DFT results

Pt₂PBr [R3m, no. 160] / PBE+rVV10L / computed band gap 0.00 eV
SnGe₂Si₇ [Cm, no. 8], neutral germanium monovacancy (next to 4 Si), 30-atom simulation cell, with respect to the elemental phases / DFT (PBE) / formation energy 3.08 eV
In₂GaAlSeS₅ [P1, no. 1] / DFT (PBE) / mean distance from S to its 4 nearest neighbours 2.578 Å
monoclinic HfO₂ / DFT (PBEsol) / volume 11.4 Å³/atom [experimental value: volume 11.53 Å³/atom (diffraction)]
Ca3SiO [Imma], neutral O interstitial, 30-atom cell, from the pure elements / DFT (PBE) (remark: doubtful: it includes the strain energy of another functional's geometry) / formation energy -3.74 eV
zinc blende SnC, (110)-oriented surface, slab thickness 8.9 Å, H-passivated / WC / electron affinity 2.70 eV
Ge₂SnSi₃N₈ [Cm, no. 8] / hybrid DFT (HSE06) (remark: doubtful: it includes the strain energy of another functional's geometry) / energy of mixing from GeSi2N4 and GeSn2N4 in the R3m structure 108.6 meV/atom
TaW, (010) film, about 9 Å thick ({110} on the underlying cubic axes), with Ti for the outermost Ta / DFT (PBEsol) / density of states within about 0.2 eV of the Fermi level 1.284 states/eV per atom
Sr₂HfGeO₆ [Fm3̄m, no. 225] / DFT (PBE) / electron effective mass 0.37 m_e
SnSSe [P3m1, no. 156] / PET-OMat-S+D3(BJ) (machine-learned potential) / volume 24.1 Å³/atom
Ni₃Fe₄Pd₂Co₃ [P321, no. 150] / DFT (PBE) / density 9.049 g/cm³ / mean distance to the nearest neighbour 2.542 Å / lattice constant a 4.485 Å / lattice constant c 8.313 Å / mean distance from Fe to its 12 nearest neighbours 2.573 Å / mean distance from Pd to its 12 nearest neighbours 2.578 Å
HfSeTe [P3m1, no. 156], sheet, thickness 1 layer / DFT (LDA) / work function 5.05 eV
TaTi₃Si₃Ge [Pmm2, no. 25], substitutional indium impurity at the germanium site, 1 of 4 replaced / DFT (r2SCAN) / lattice constant a 3.609 Å / lattice constant b 4.475 Å / lattice constant c 7.589 Å / mean distance from the doped site to its 12 nearest neighbours 2.860 Å / change in volume per atom 1.146 %
face-centered cubic Pt / PET-OMat-S (machine-learned potential) / shear modulus (Hill average) 46.08 GPa / Young's modulus (Hill average) 130.2 GPa / elastic constant C11 277.2 GPa / elastic constant C12 237.2 GPa / elastic constant C44 79.71 GPa / Poisson's ratio (Hill average) 0.413 [experimental value: shear modulus 64 GPa (fcc), Young's modulus 170 GPa (fcc, 293 K), C11 347 GPa (cubic, single crystal, 298 K), C12 250.7 GPa (single crystal, 300 K), C44 76.5 GPa (fcc), Poisson's ratio 0.397 (fcc, 298 K, annealed)]
fcc Cu, (111)-oriented surface, 10.3 Å thick layer / DFT (PBE) / surface energy 1.29 J/m2 [experimental value: Cu (Fm-3m): mean surface energy 1.65 J/m² (solid-vapour)]
Mg₃Cu₅ [Amm2, no. 38] / EAM (force field) / bulk modulus 92 GPa
HfTi₂VO₈ [Pm, no. 6], neutral oxygen monovacancy (site 8 of 8), 24-atom supercell / DFT (PBEsol) / net spin moment of the cell 2 μB / largest spin moment on one atom 0.676 μB
BaMg₂, (10-10) film, thickness ~11 Å, In replacing the outermost Mg atoms / DFT (PBEsol) / work function 2.50 eV
HfZrSe₄ [I4̄m2, no. 119], (100)-oriented surface, 7.9 Å thick layer / DFT (PBE) / ionization potential 5.40 eV
CdHgZn2S4 [P3m1], Al substituting for Zn (site 2 of 2), 1 in 8 / DFT (r2SCAN) / substitution energy 0.54 eV
theta-Al₂O₃, (001)-oriented surface, 11.0 Å thick layer / DFT (PBE) / surface energy 1.41 J/m2 [experimental value: Al2O3 (phase not stated): mean surface energy 0.905 J/m² (polycrystal)]
Y₃LuAl₂O₉ [P31m, no. 157] / MACE-MPA-0 (machine-learned potential) (remark: doubtful: the cell and its end members may not have kept one structure) / energy of mixing from YLuO3 and YAlO3 in the P3m1 structure -56.67 meV/atom
H₄MgCdO₄ [C2/m, no. 12] / PBE+D3(BJ) (remark: doubtful) / hole mass (harmonic mean over directions) 1.205 m_e
SrZrTe₆ [Amm2, no. 38] / vdW-DF-C09 / volume 29.8 Å³/atom